When a two-dimensional crystal of SnSe (-0.75% biaxial strain in its plane) is calculated with HSE06@PBE, the computed min. direct gap is 1.127 eV.
When InGaAlAs3 in Imm2 is calculated with HSE06@PBE, the computed min. direct gap is 1.207 eV.
We ran GW (G₀W₀@PBE) on Al4TeSeS2 in P3m1, trigonal (on the lattice of Ga4TeSeS2) and found that its computed min. direct gap is 2.372 eV.
We ran HSE06 on AlBN2 in P3m1, trigonal and found that its computed min. direct gap is 5.763 eV.
Experimentally, unstrained TiO2 (anatase, I41/amd) has a smallest direct gap of 3.98 eV (experiment quoted from earlier work). When anatase TiO2 in I41/amd (-1.6% biaxial strain in the (100) plane) is calculated with r2SCAN, the computed min. direct gap is 2.897 eV.
Measurements on In0.5Ga0.5N (alloy, wurtzite, P63mc) find a band gap of 1.75 eV (film, 295 K, optical absorption). We ran HSE06@PBE on InGaN2 in R-3m (at 4 GPa) and found that its computed min. direct gap is 1.803 eV.
We ran HSE06@PBE on Al2PAs in R3m, rhombohedral (+1.5% biaxial strain in the (0001) plane) and found that its computed min. direct gap is 2.755 eV.
We ran optB88-vdW on ScAlN2 in Pna21, orthorhombic (-2.25% biaxial strain in the (100) plane) and found that its computed min. direct gap is 2.275 eV.
We ran HSE06@PBE on LaAgSeTe in R3m, rhombohedral (at 4 GPa) (remark: doubtful: the cells may differ in a second way, such as a distortion that only some of them made, so their differences needn't come from the stated change) and found that its computed min. direct gap is 2.212 eV.
When Zr3N2O3 in Cmc21, orthorhombic (+1% biaxial strain in the (100) plane) is calculated with LDA, the computed min. direct gap is 2.812 eV.
When HfSn2S5Se in P3m1, trigonal is calculated with r2SCAN+rVV10, the computed min. direct gap is 1.591 eV.
We ran HSE06@PBE on HfSSe in R3m, rhombohedral and found that its computed min. direct gap is 1.890 eV.